DFT results

Calculations on the (112) facet of Ni2LaAsN (space group Cmcm) (treated as non-magnetic) with DFT-r2SCAN yield a work function of 3.55 eV.

Calculations on InSbSe (space group C2/m) with DFT-HSE06 yield a theoretical band gap of 1.42 eV.

With DFT-r2SCAN, we obtain for N at an interstitial site in MgCu2-type Al2Sr (space group Fd-3m) (remark: in a cell of 12 atoms) a binding energy of one added N atom of 1.02 eV and a volume that one added N atom takes up of 6.2 Å³.

With r2SCANh, we obtain for Al24Sc7SbN32 (space group Cmm2) (remark: the magnetic order is undecided) a largest atomic moment of 0.24 μB and a magnetisation of 0.03 T.

Calculations on the (101) surface of Hg2ZnSe3 (space group Cc) with r2SCAN+rVV10 yield a surface energy of 0.38 J/m2.

With DFT-r2SCAN, we obtain for Nd2IrCu (space group P21/m) a bulk modulus of 80 GPa.

With DFT-r2SCAN, we obtain for Nb2TiC2 (space group Fddd) a density of 6.69 g/cm³, an energy above competing phases of 12 meV/atom, a cohesive energy of 7.29 eV/atom and a states at Fermi level of 0.44 per eV per atom.

Calculations on SnSr4As4 (space group P-43n) with r2SCAN+rVV10 yield a bulk modulus of 46 GPa.

Calculations on the (01-15) facet of Zn15Au2Tb2 (space group R-3m) with DFT-r2SCAN yield a surface energy of 1.21 J/m2.

Calculations on Zn2HgTe3 (space group Imm2) with r2SCAN+rVV10 yield a density of 6.55 g/cm³, an energy above competing phases of 5 meV/atom and a cohesive energy of 2.32 eV/atom.

With DFT-r2SCAN, we obtain for Zn39Zr5 (space group C2/m) a shear modulus of 58 GPa and a Young's modulus of 146 GPa.

With DFT-r2SCAN, we obtain for the (01-18) surface of Lu3Fe7Co2 (space group R-3m) a work function of 3.78 eV.

Calculations on Zr3LiTe6 (space group P-3m1) with r2SCAN+D4 yield a shear modulus of 22 GPa and a Young's modulus of 52 GPa.

With r2SCAN+U, we obtain for RaMo(AsO4)2 (space group C2/m) a shear modulus of 32 GPa and a Young's modulus of 81 GPa.

Calculations on B at an interstitial site in TaZr2C3 (space group I4/mmm) with DFT-r2SCAN yield a binding energy of one added B atom of -2.58 eV, a volume that one added B atom takes up of 8.4 Å³ and a change of the cell's net moment with one B atom added of 0.00 μB.

With DFT-r2SCAN, we obtain for the (01-1) facet of Mg7GeSb8F40 (space group P1) a surface energy of 0.40 J/m2.

Calculations on Al2Si2O7 (space group C2/c) with r2SCAN+rVV10 yield an elongation of the equilibrium shape of 1.21, a flatness of the equilibrium shape of 1.17, a share of the equilibrium shape on its main form of face of 56 %, a mean surface energy of the equilibrium shape of 1.47 J/m², a formation energy of a 5 nm particle of -3.065 eV per atom and a sphericity of the equilibrium shape of 0.886.

With DFT-r2SCAN, we obtain for dibarium trisilicate (Ba2Si3O8) (space group P21) a bulk modulus of 63 GPa.

With DFT-r2SCAN, we obtain for Sc7In3N2 (space group Cmmm) a shear modulus of 68 GPa and a Young's modulus of 165 GPa.

With DFT-r2SCAN, we obtain for Eu3B2O6 (space group C2/c) a formation energy of -3.04 eV/atom.

Calculations on VTi7Zn8N16 (space group P1) with r2SCANh yield a formation energy of -1.05 eV/atom.

With the study of doping limits (r2SCAN+rVV10, against HSE06's band edges), we obtain for GeSb4Se8 (space group F-43m) a n-type doping limit below the conduction-band bottom of 0.06 eV.

With DFT-r2SCAN, we obtain for the (411) facet of gamma-brass Zn8Ag5 a surface energy of 1.08 J/m2.

Calculations on GaNiSc (space group Pnma) with DFT-r2SCAN yield a density of 6.18 g/cm³, an energy above competing phases of -27 meV/atom, a cohesive energy of 4.52 eV/atom and a states at Fermi level of 0.59 per eV per atom.

Calculations on LiTa11Si24 (space group C2) with DFT-PBEsol yield a volume of 14.3 Å³/atom.

Calculations on LaY3O6 (space group Ia-3) with r2SCAN+rVV10 yield a shear modulus of 59 GPa and a Young's modulus of 155 GPa.

Calculations on H at an interstitial site in Sn2Cd2Sb3As (space group C2) with the study of a defect (r2SCAN+rVV10, against HSE06's band edges) yield a defect's formation energy in mid-gap, under the growth that favours it of 1.30 eV.

Calculations on V12O29 (space group C2/m) with r2SCAN+U yield a shear modulus of 43 GPa and a Young's modulus of 110 GPa.

With the RPA on the volume (on r2SCAN's orbitals), we obtain for CuPdCa (space group Imma) a volume by the RPA of 17.85 Å³ per atom.

With r2SCAN+rVV10, we obtain for BiGeTe3 (space group R-3) a density of 6.48 g/cm³ and a cohesive energy of 2.99 eV/atom.

Calculations on YNaCs2Br6 (space group I4/m) with r2SCAN+rVV10 yield a volume of 35.2 Å³/atom. In the lab, YNaCs2Br6 (Fm-3m) shows a volume of 36.12 Å³/atom (diffraction).

With DFT-r2SCAN, we obtain for Cu2PrSi (space group Cmcm) a density of 6.77 g/cm³, an energy above competing phases of 47 meV/atom and a states at Fermi level of 0.46 per eV per atom.